Calculated properties

* NaLaTi$_{2}$O$_{6}$ (sodium lanthanum titanate) (P2$_{1}$/m): r2SCAN calculated bandgap 2.91 eV
* alpha-germanium monosulfide: r2SCAN+D4 calculated bandgap 1.32 eV; vs experiment: band gap = 1.6 eV
* Li$_{2}$Ba$_{3}$HfSi$_{3}$ (Pmmn): r2SCAN+rVV10 calculated bandgap 0.00 eV
* YCuTe$_{2}$ (P6$_{3}$mc): r2SCAN+rVV10 calculated bandgap 0.74 eV; vs experiment: YCuTe2 (low-temperature trigonal, P-3m1): band gap = 0.6 eV (ceramic)
* La2Al4H (P-4m2): r2SCAN calculated bandgap 0.00 eV
* Dy3Ni19B10 (C2/m): r2SCAN (remark: 4f levels left out) calculated bandgap 0.00 eV
* Ca3PF3 (Pm-3m): r2SCAN+rVV10 calculated bandgap 2.64 eV
* RbTh$_{3}$As$_{4}$ (R-3m): PBE calculated bandgap 0.00 eV